PBE+D4 run on trigonal ZnCd2Cl6 [P-3m1, no. 164], +4.5% uniaxial strain along [11-20], other dimensions held finished: calculated band gap = 3.51 eV
rSCAN run on TiWO5 [Pmn21], +1.5% shear strain between [010] and [100] finished: calculated band gap = 1.19 eV
PBE run on WO3 [Pm-3m], +1% biaxial strain in the (001) plane, other dimensions held (remark: doubtful) finished: me* = 0.25 m0; vs experiment: unstrained WO3 (P21/c): electron mass 0.9 m_e (298 K, approximate value)
PBEsol run on cubic Ni [Im-3m, no. 229] finished: mass density = 9.293 g/cm³, mean nearest-neighbor separation = 2.388 Å, a = 2.758 Å, average Ni-site bond length (8 nearest neighbors) = 2.388 Å; vs experiment: Ni (Im-3m): a = 2.82 Å (film, 3.5 nm, grazing-angle XRD); Ni (fcc, Fm-3m): density 8.9 g/cm³ (298 K)
r2SCAN run on Ge3Si [P3m1], +2.4% biaxial strain in the (0001) plane (remark: without LO-TO splitting) finished: highest phonon wavenumber at q = 0 (without LO–TO splitting) = 397 cm⁻¹
LDA run on Re4S3Se3Te2 [Pm] finished: calculated band gap = 0.00 eV
PBEsol run on gamma-CuTi-type AgTi finished: cell volume per atom = 16.6 Å^3/atom; vs experiment: AgTi (P4/mmm): volume 17.17 Å³/atom (diffraction)
AM05 run on Fe4N [P-43m] finished: magnetic moment per atom = 1.72 Bohr magnetons per atom; vs experiment: Fe4N (Pm-3m): saturation moment per atom 1.78 μB
PET-OMAD-S (machine-learned potential) run on trigonal CdPbTe2 [P3m1, no. 156] (remark: without LO-TO splitting) finished: highest phonon wavenumber at q = 0 (without LO–TO splitting) = 143 cm⁻¹
r2SCAN run on diamond (C) finished: mass density = 3.527 g/cm³, mean nearest-neighbor separation = 1.543 Å, a = 3.563 Å, average C-site bond length (4 nearest neighbors) = 1.543 Å; vs experiment: density 3.51 g/cm³ (diamond, type IIa), a = 3.567 Å (diamond, 300 K)
EAM (force field) run on monoclinic NiCoFe2 [P2/m, no. 10] finished: Hill-averaged shear modulus GH = 47.06 GPa, Young's modulus (Voigt–Reuss–Hill average) = 127.7 GPa, Hill-averaged Poisson ratio = 0.356, isotropic aggregate VP = 4.994 km/s, speed of sound (shear waves, polycrystal) = 2.359 km/s, θD from the mean sound velocity = 352.6 K
PBE0@PBE run on monoclinic ordered Cd0.5Zn0.5MoO4 [P2, no. 3], -0.8% biaxial strain in the (100) plane finished: calculated minimum direct band gap = 4.786 eV
LDA run on SrNbSbS6 [P312], -3% uniaxial strain along [0001] finished: calculated band gap = 0.00 eV
GW (G₀W₀@PBE) run on monoclinic ordered Mg0.25Zn0.75O [Pm, no. 6], at 6 GPa finished: calculated band gap = 2.62 eV; vs experiment: Mg0.25Zn0.75O (alloy, P63mc): band gap 3.83 eV (film, optical absorption)
PBE run on Sn3Si5 [C2/c], -2.4% uniaxial strain along [100] finished: cell volume per atom = 25.4 Å^3/atom
PET-OMat-S (machine-learned potential) run on La2RuAlO6 [P4/mmm] (remark: without LO-TO splitting) finished: highest phonon wavenumber at q = 0 (without LO–TO splitting) = 767 cm⁻¹
LDA run on NaGaO2 [P3m1], on the lattice of CuGaO2 finished: calculated band gap = 0.27 eV
PBEsol run on In3P2Sb [Imm2] (remark: doubtful: it includes the strain energy of another functional's geometry) finished: E_f = -0.12 eV/atom
Stillinger-Weber (force field) run on tetragonal ordered ZnS0.5Se0.5 [P-4m2, no. 115], +2.25% biaxial strain in the (001) plane, other dimensions held finished: energy relative to the unstrained structure = 11.52 meV/atom, average in-plane stress (tensile positive) = 3.678 GPa
PET-OMat-S (machine-learned potential) run on orthorhombic PdIrGeSi [Pmn2_1, no. 31] finished: Hill-averaged shear modulus GH = 75.16 GPa, Young's modulus (Voigt–Reuss–Hill average) = 196.1 GPa
PBE+D4 run on Ga2AlAs3 [P3m1] (remark: without LO-TO splitting) finished: highest phonon wavenumber at q = 0 (without LO–TO splitting) = 372 cm⁻¹
LDA run on monoclinic Al3B5N8 [Pm, no. 6] finished: calculated minimum direct band gap = 2.808 eV
PBE+D3(BJ) run on NbWMo2S8 [Pmm2], -1% uniaxial strain along [100] finished: maximum distance from Nb to its first-shell neighbors = 2.453 Å, mean lateral strain ε_lat = 0.165 %
PBEsol run on CoNiCu [P3m1] finished: a = 2.468 Å, lattice parameter c = 6.114 Å, mass density = 9.325 g/cm³, mean nearest-neighbor separation = 2.440 Å
PBEsol run on monoclinic Hf2ZrPb3O9 [Cm, no. 8] (remark: doubtful) finished: hole conductivity effective mass (directional harmonic mean) = 0.849 m0
PBEsol run on W7Mo [Pm-3] finished: cell volume per atom = 15.9 Å^3/atom
vdW-DF-cx run on trigonal ordered VS1.5Te0.5 [P3m1, no. 156] finished: density of states within about 0.4 eV of the Fermi energy = 0.669 states/eV per atom, spin polarisation in the vicinity of the Fermi level = -19.22 %, maximum local spin moment = 0.696 μB
EAM (force field) run on rhombohedral Al2Cu2Ni [R3m, no. 160] (remark: doubtful: it relaxed to a cell whose proportions differ from the given one's by over 8%) finished: min. optical phonon freq. at Γ (imag. as negative) = 47.70 cm⁻¹
r2SCAN run on trigonal ordered Ga0.5In0.5Sb [P3m1, no. 156] finished: E_f = -0.20 eV/atom
PBE run on tetragonal NbVC2 [P4/mmm, no. 123] finished: cell volume per atom = 10.3 Å^3/atom
SevenNet-l3i5 (machine-learned potential) run on tetragonal Al2CoIr [P4/mmm, no. 123] finished: E_f = -0.82 eV/atom
PBE run on BiSb3Te6, sheet finished: calculated minimum direct band gap = 0.957 eV